Calculated properties

formula; space group; system; theory; V/N [Å3/atom]; experiment
orthorhombic CsSnI3; Pnma; -; r²SCAN; 47.3; volume = 43.59 Å³/atom (300 K, diffraction)
triclinic Hg2OS; P1; -; r2SCAN+rVV10; 20.8; -
tetragonal PtBe; P4/mmm; -; r²SCAN; 11.4; -
Ti2FeGa; Fm-3m; -; r²SCAN; 14.8; -
monoclinic Ta2VBi; P2_1/m; -; r2SCAN+rVV10; 21.3; -
HfMnNiZn2Ge4; Cm; -; r²SCAN; 17.6; -
ZnScO; P-3; -; r²SCAN; 13.9; -
orthorhombic LuGa3O6; Pca2_1; -; r²SCAN; 11.2; -
hexagonal MgCo3Zn2; P6/mmm; -; r²SCAN; 13.2; -
monoclinic GeV2O5; C2/c; -; r²SCAN; 10.1; -
rhombohedral MnFe; R-3m; -; r²SCAN; 13.2; -
rock-salt ScAs; Fm-3m; no spin; r²SCAN; 20.5; ScAs (Fm-3m): volume = 20.39 Å³/atom (diffraction)
Ca8As5S; I-4; -; r2SCAN+rVV10; 24.6; -
tetragonal Pt2Se; P-4m2; -; r2SCAN+rVV10; 19.7; -
tetragonal NiCu3Au4; P4/mmm; -; r²SCAN; 14.4; -
cubic Lu2ZnS4; Fd-3m; -; r²SCAN; 22.4; -
CoGeS4; P2; -; r2SCAN+rVV10; 18.8; -
hexagonal Ca2Sn; P-62m; -; r²SCAN; 32.3; -
CoRh3O6; Pnma; -; r2SCAN+U; 10.7; -
trigonal Sr6Ti9ReO26; P-3m1; -; r2SCAN+U; 11.7; -
triclinic K7Ti7SbTe13; P1; -; r²SCAN; 30.4; -
monoclinic Ca4C3; C2/m; -; r²SCAN; 22.3; -
triclinic AgZn5C3; P-1; -; r²SCAN; 13.4; -
InOsO4; P-421m; -; r²SCAN; 11.8; -
monoclinic LaGeO2(PO4); P2_1/c; -; r2SCAN+rVV10; 12.3; -
monoclinic MnGeSi2N5; P2_1/m; -; r²SCAN; 11.1; -
La2PdS5; P-1; -; r2SCAN+rVV10; 23.3; -
rhombohedral NaYS2; R-3m; -; HSE06; 22.6; volume = 22.49 Å³/atom (302 K, diffraction)
MgMnScO4; Imma; -; r2SCAN+U; 11.4; -
tetragonal MnTh2N4; I4/mmm; -; PBEsol; 12.5; -
Ca6BiO8; Fm-3m; -; r²SCAN; 14.9; -
orthorhombic NiCuSi2; Cmcm; -; r²SCAN; 12.6; -